Calculated properties

Calculations on the (110) surface of HgZnSSe (P2221) (12.2 Å film) with DFT-PBEsol yield a calculated minimum direct band gap of 1.028 eV.

Calculations on Sc3O (P6_3/mcm) with DFT (r2SCAN) yield a length of lattice vector a of 5.642 angstrom and a c-axis length of 5.318 angstrom.

Calculations on CdGeBr4 (C2/m) with GW (G0W0@r2SCAN) yield a calculated minimum direct band gap of 4.046 eV.

With hybrid DFT (HSE06), we obtain for SrMg5Se6 (C2/m) a calculated energy band gap of 3.08 eV.

Calculations on γ′-Ni3Al with SCAN+rVV10 yield a D(E) averaged from about 0.4 eV below to about 0.4 eV above EF of 0.581 states/eV per atom, a spin polarization near the Fermi level of -48.90 % and a max. atomic spin moment ms of 0.343 μ_B. In the lab, it shows an ordered moment of 0.075 μB (cubic Cu3Au type (L1_2), for Ni, magnetisation).

Calculations on ordered La2S0.5Se2.5(1 0 0) surface (Immm) (film 6.5 angstroms in thickness) with DFT (r2SCAN) yield a WF of 4.07 eV.

With MS-PBEl, we obtain for PdZrAs2(1 0 1) surface (P4/nmm) (film 14.2 angstroms in thickness) (remark: doubtful: it includes the strain energy of another functional's geometry) an E_surf of 1.12 J/m².

Calculations on ordered PtTeSe2.5S1.5 (P1) with optB88-vdW yield a D(E) averaged from about 0.4 eV below to about 0.4 eV above EF of 0.301 states/eV per atom.

With MACE-MPA-0 (machine-learned potential), we obtain for the (110) surface of RuZn4 (I4/m) (17.7 Å film) an E_surf of 0.93 J/m².

Calculations on VCo (Pm-3m) with hybrid DFT (HSE06) yield a D(E) averaged from about 0.4 eV below to about 0.4 eV above EF of 0.271 states/eV per atom, a spin polarization near the Fermi level of 60.86 % and a max. atomic spin moment ms of 1.798 μ_B.

Calculations on the neutral H_i defect in In3Al2NP4 (Cm) (30-atom host supercell) with DFT (r2SCAN) yield a largest host-atom relaxation distance of 0.505 angstrom.

Calculations on KCN (Cc) with DFT-PBEsol yield an atomic volume of 22.4 A^3/atom.

Calculations on YLu2AlN (P4/mmm) with DFT (r2SCAN) yield an atomic volume of 20.4 A^3/atom.

With DFT-PBEsol, we obtain for K3BAs2(1 1 0) surface (C2/c) (film 12.6 angstroms in thickness) an E_vac − E_CBM of 1.65 eV.

With rVV10, we obtain for the neutral Se_S defect in TiPt2S2Se4 (P-3m1) (36-atom host supercell) a D(E) averaged from about 0.4 eV below to about 0.4 eV above EF of 0.390 states/eV per atom.

With HSEsol, we obtain for ordered Mg0.5Zn0.5Se(0 1 0) surface (Pmc2_1) (film 21.3 angstroms in thickness) an ionization energy of 6.51 eV.